Crystal, Space group, System, Functional, Remark, Result, measured
LaLu₅N₆, C2/m, -, DFT-HSE06, doubtful, calculated band gap 1.00 eV, -
cubic LaTiO3, Pm-3m, at 16 GPa, DFT (LDA), -, average DOS within approximately ±0.2 eV of the Fermi level 0.342 states/eV per atom, -
ordered Zr₁.₅Ti₁.₅Ga, P6̄m2, -, DFT-PBEsol, "doubtful: the average over energy may be far from the value at the Fermi level itself, and can even change the other way", average DOS within approximately ±0.2 eV of the Fermi level 0.925 states/eV per atom, -
MgCdPb₂O₄, Pmm2, -, r²SCAN+D3(BJ), -, m_h* (harmonic average over directions) 0.839 m_e; median of the optical transition energies 5.459 eV, -
VSn2Pt2S10, P-3m1, on the lattice of VSn2Pt2Se10, rev-vdW-DF2, -, average nearest-neighbor distance ⟨d_NN⟩ 2.525 Å; ⟨d⟩ from the S site to its 3 NNs 2.526 Å, -
In₃BNAs₃, R3m, -, DFT (LDA), -, average DOS within approximately ±0.2 eV of the Fermi level 0.182 states/eV per atom, -
NpPSe, P4/nmm, -, WC, -, average DOS within approximately ±0.2 eV of the Fermi level 1.973 states/eV per atom; electron spin polarization in an energy window around E_F 89.52 %; highest spin magnetic moment among all atomic sites 3.266 μB, -
NaTaO₂, P6₃/mmc, -, DFT-HSE06, -, cell volume per atom 10.8 Å³/atom, -
Ru₂TaVO₈, Imm2, +2.4% (010) biaxial strain, PET-MAD-S 1.6 (machine-learned potential), -, cell volume per atom 11.0 Å³/atom, -
Ba₂UCrO₆, Fm3̄m, -, MACE-MPA-0 (machine-learned potential), -, cell volume per atom 14.8 Å³/atom, -
L12 Pt₃In, Pm3̄m, +1.6% uniaxial deformation along [110], PET-OMAD-S (machine-learned potential), -, cell volume per atom 16.0 Å³/atom, unstrained Pt3In (Pm-3m): volume = 15.86 Å³/atom (diffraction)
ScZr₅, Cm, -, DFT (LDA), -, average DOS within approximately ±0.2 eV of the Fermi level 0.833 states/eV per atom, -
Ti₃NbN, Pm3̄m, -, PET-OMat-S (machine-learned potential), without LO-TO splitting, highest-frequency Γ mode without LO–TO splitting 570 cm⁻¹, -
MoPt₂Se₅Te, P3m1, -, r²SCAN+rVV10, -, enthalpy of formation -0.37 eV per atom, -
CsMg₄SbBi₂, P4/mmm, -, mBEEF, -, electron band mass 0.28 m_e, -
kesterite copper cadmium germanium selenide, -, -, SG4, -, enthalpy of formation -0.28 eV per atom, -
Ir3Fe3Pd, Cmcm, at 9 GPa, DFT-r2SCAN, -, cell volume per atom 13.1 Å³/atom, -
YPtSn, F4̄3m, -, DFT (LDA), without LO-TO splitting, highest-frequency Γ mode without LO–TO splitting 179 cm⁻¹, -
VRh2, I4/mmm, -, DFT-PBEsol, without LO-TO splitting, highest-frequency Γ mode without LO–TO splitting 291 cm⁻¹, -
C₈H₁₀N₂, P2₁/c, at p = 6 GPa, HISS, -, calculated minimum direct energy gap 7.634 eV; m_h* (harmonic average over directions) 1.169 m_e, -
KMnVF₆, P312, "(0001) biaxial strain, ε_∥ = -3%, ε_⊥ = 0", DFT-HSE06, -, magnetic moment per atom 0.78 Bohr magnetons per atom, -
Sc₄IrCo, P4/mmm, -, TPSS, -, enthalpy of formation -0.44 eV per atom, -
Sc₄PSeS₂, Cmmm, -, PET-OMat-S (machine-learned potential), -, energy relative to the ordered P2/m structure -10.19 meV atom⁻¹, -
Mg₅BeNiSe₈, Immm, -, PBE0, -, cell volume per atom 20.3 Å³/atom, -